Compound; Space group; Case; Theory; Result; experiment
Mg3TiWN5; Cm, no. 8; -; DFT (r2SCAN); "theoretical density 6.26 g/cm³; signed distance to the hull of all other phases (positive above) 118 meV per atom; atomization energy per atom 5.33 eV per atom; density of states at the Fermi level 0.08 per eV per atom"; -
Nd2BeO4; Pna21, no. 33; -; DFT (r2SCAN); volume per atom 12.1 Å³ per atom; -
Ra4Pb3Sn; Pmm2, no. 25; -; DFT (r2SCAN); calculated band-gap energy 0.00 eV; -
SrTa3O8; Amm2, no. 38; -; r²SCAN, for the best-conducting or the mean polarisation; "ħω at interband Im ε = 1 (best-conducting or mean polarization) 4.16 eV; energy of the first plasmon for the polarisation of highest conductivity or averaged over polarisations 1.87 eV"; -
PbYBiZrO6; Pc, no. 7; (010)-oriented surface; r²SCAN+rVV10; surface energy per unit area 1.13 J/m^2; -
Pt4HgZn3; Pmmm; -; DFT (r2SCAN); volume per atom 15.1 Å³ per atom; -
In3S4; Fd-3m; -; r²SCAN+rVV10; "transport spin polarization (negative if minority spins dominate) 0.00 %; rms electron velocity at the Fermi level 6.24 10⁵ m/s; minimum plasma frequency over all directions 3.64 eV; bulk resistivity times mean free path, ρ0λ 23.4 10⁻¹⁶ Ω m²; best-axis ρλ product 23.4 10⁻¹⁶ Ω m²; ρ × λ (worst-case axis) 23.4 10⁻¹⁶ Ω m²"; -
HfTi3Ir4Sn4; P-43m, no. 215; -; DFT (r2SCAN); "theoretical density 10.84 g/cm³; signed distance to the hull of all other phases (positive above) 51 meV per atom; atomization energy per atom 5.85 eV per atom; density of states at the Fermi level 1.04 per eV per atom"; -
Ba2ZnS2F2; P-4m2, no. 115; -; hybrid DFT (HSE06); "calculated smallest direct band-gap energy Eg,dir 3.32 eV; theoretical density 4.81 g/cm³; signed distance to the hull of all other phases (positive above) 66 meV per atom"; -
MgNb2Ru4Sn; R-3m, no. 166; -; DFT (r2SCAN); "theoretical density 9.80 g/cm³; signed distance to the hull of all other phases (positive above) -94 meV per atom; atomization energy per atom 5.78 eV per atom"; -
Rb2AgAlSb2; Ibam, no. 72; -; DFT (r2SCAN); optical dielectric constant calculated with r2SCAN 8.63; -
GeAs; P-3m1, no. 164; -; hybrid DFT (HSE06); calculated band-gap energy 0.24 eV; GeAs (monoclinic layered, C2/m): band gap = 0.8 eV (single crystal, 77 K, scanning tunnelling spectroscopy)